First-principles data

* ZrS2 in C2/m: optB88-vdW volume 23 Å³/atom
* MoAl3Cu2 in P4/mmm: DFT (PBEsol) volume 14 Å³/atom
* Li2PdCu9 in P-3m1: r2SCAN meta-GGA volume 12 Å³/atom
* Ba2LaLuPd4P4 in C2/m: DFT (PBEsol) volume 21 Å³/atom
* MgInBi in F-43m: WC volume 29 Å³/atom
* TaPd2 in I4/mmm: r2SCAN meta-GGA volume 16 Å³/atom; vs expt.: TaPd2 (Immm): volume = 15.36 Å³/atom (diffraction)
* BaSeI in C2/m: BLYP+D3 volume 39 Å³/atom
* SrRuP in P4/nmm, -0.8% (001) biaxial strain: HSE06 hybrid DFT volume 24 Å³/atom
* ScInN2 in Pmmn: r2SCAN meta-GGA volume 12 Å³/atom
* ordered Rb0.6Na0.4I in Immm: r2SCAN+rVV10 volume 40 Å³/atom
* BaSrSe2O6 in R-3: r2SCAN meta-GGA volume 18 Å³/atom
* TiNi2Al in Fm-3m: DFT (PBEsol) volume 12 Å³/atom
* SnSe2 in I4/mcm: DFT (PBEsol) volume 25 Å³/atom; vs expt.: SnSe2 (P-3m1): volume = 25.73 Å³/atom (diffraction)
* MgFeO2 in P4/mmm: SOGGA volume 9 Å³/atom
* Ga3B2As4Sb in Cm: DFT (PBEsol) volume 20 Å³/atom
* La3Sb2Te in P-3m1: PET-OMat-S (machine-learned potential) volume 35 Å³/atom
* ordered Mg0.5Cd0.5Te in P-4m2: HSE06 hybrid DFT volume 34 Å³/atom
* GeSb2Se4 in R-3m, at a pressure of 0.5 GPa: DFT-LDA volume 24 Å³/atom
* CaF2-type PtAl2: r2SCAN meta-GGA volume 17 Å³/atom; vs expt.: volume = 17.20 Å³/atom (diffraction)
* RuRhGa2 in P4/mmm: r2SCAN meta-GGA volume 13 Å³/atom
* PbSiO3 in Pm-3m, -1.5% (001) biaxial strain: rMS-RPBEl volume 10 Å³/atom; vs expt.: unstrained PbSiO3 (P2/c): volume = 14.79 Å³/atom (diffraction)
* 1T-SiTe2, uniaxial [11-20] strain of -1%: optB88-vdW volume 29 Å³/atom
* ordered Cd0.25Hg0.75O in Pm, -1% (010) biaxial strain: PET-MAD-S 1.6+D3(BJ) (machine-learned potential) volume 15 Å³/atom
* ordered Si0.5Ge0.5 in P63mc: HSE06 hybrid DFT volume 21 Å³/atom